hybrid DFT (HSE06) predicts that CaGeC (#129) (remark: doubtful: it includes the strain energy of another functional's geometry) has an energy of formation of 0.23 eV/atom. GAM gives CdPb₃Sn₂Te₆ (#6) (at 3 gigapascals) a calculated smallest direct gap of 0.688 eV. SCAN gives Pt₅CdP (#123) a volume of 15.3 Å³/atom. MACE-MPA-0 (machine-learned potential) predicts that K₂AuBrCl₃ (#38) has a bulk modulus of 12 GPa. DFT (PBEsol) predicts that LuAg₂GaS₄ (#82) has an elastic Debye temperature of 182.2 K. Stillinger-Weber (force field) predicts that CdHg4Se4Te (I-4m2) has an elastic constant C44 of 23.20 GPa, a Poisson's ratio (Hill average) of 0.328, a longitudinal speed of sound in a polycrystal of 3.104 km/s, a transverse speed of sound in a polycrystal of 1.571 km/s and an elastic Debye temperature of 170.5 K. DFT-LDA predicts that RbNa₂As (#225) has an energy of formation of -0.45 eV/atom. PBEsol+D3(BJ)+SOC predicts that Cs₂Li₄BiSb (#25) has an elastic Debye temperature of 169.6 K. DFT (r2SCAN) gives K2NaLiSSe (Pmm2) (+0.5% biaxial strain in the (100) plane) a lattice constant a of 4.536 Å, a lattice constant b of 4.575 Å, a lattice constant c of 7.372 Å, a density of 2.378 g/cm³, a mean distance to the nearest neighbour of 2.910 Å and a shortest distance from K to its first shell of neighbours of 3.253 Å. vdW-DF2 predicts that La₃Hf₂ScGa₆ (#65) has a density of states within about 0.4 eV of the Fermi level of 0.871 states/eV per atom. QSGW predicts that Sc₂AlN₃ (#139) (+1.5% uniaxial strain parallel to [001]) has a calculated band gap of 1.84 eV. hybrid DFT (HSE06) predicts that Ga₅Sb₃N₆As₂ (#156) has a density of states within about 0.4 eV of the Fermi level of 0.192 states/eV per atom. rev-vdW-DF2 predicts that Mn₂CoZn (#99) has a density of states within about 0.2 eV of the Fermi level of 1.049 states/eV per atom, a mean Fermi velocity of 1.640 10⁵ m/s, a spin polarisation near the Fermi level of 14.81 % and a largest spin moment on one atom of 3.227 μB. DFT (r2SCAN) gives Sc₂AlGaN₄ (#12) ((001) biaxial strain, ε = -1.2%) a lattice constant a of 9.902 Å, a lattice constant b of 3.038 Å, a lattice constant c of 5.369 Å, a density of 5.059 g/cm³, a mean distance to the nearest neighbour of 2.112 Å and a shortest distance from N to its first shell of neighbours of 2.070 Å. When TiCo2Sn (Fm-3m) is measured, the ordered moment is 1.03 μB (for Co, Moment per Co). r2SCAN+rVV10 gives TiCo2Sn (I4/mmm) a density of states within about 0.4 eV of the Fermi level of 0.249 states/eV per atom, a spin polarisation near the Fermi level of 73.19 % and a largest spin moment on one atom of 1.243 μB. hybrid DFT (HSE06) predicts that Rb₂In₂As₂O (#12) has a mean distance from Rb to its 2 nearest neighbours of 3.115 Å. In experiments on unstrained AgNCO (P21/m), the volume is 14.89 Å³/atom (diffraction). r2SCAN+D3(BJ) predicts that AgNCO (#11) ((001) biaxial strain, ε = +1%) has a volume of 14.3 Å³/atom. DFT (r2SCAN) predicts that BeCd3Te3Se (R3m) has a lowest optical phonon at the zone centre (negative if imaginary) of 38.61 cm⁻¹, a mean electronic relative permittivity of 7.225 and a long-wavelength refractive index (mean over directions) of 2.688. hybrid DFT (HSE06) predicts that Zr₂SiGeO₈ (#119) has a calculated band gap of 6.50 eV. PET-OMAD-S (machine-learned potential) predicts that Ga₃P₂As (#44) has an energy of formation of -0.37 eV/atom. DFT-LDA gives Si9Ge3N16 (P1) a calculated band gap of 4.11 eV. rev-vdW-DF2 gives SrCaI₄ (#10) ((100)-plane biaxial strain: +2%, cell clamped out of plane) an energy relative to the unstrained cell of 3.688 meV/atom and a mean in-plane stress, positive in tension of 0.656 GPa. DFT (PBEsol) gives Al₃NiPt₄ (#139) a volume of 13.8 Å³/atom. WC predicts that LiTaOsPb (#216) has a hole mass (harmonic mean over directions) of 0.485 m_e.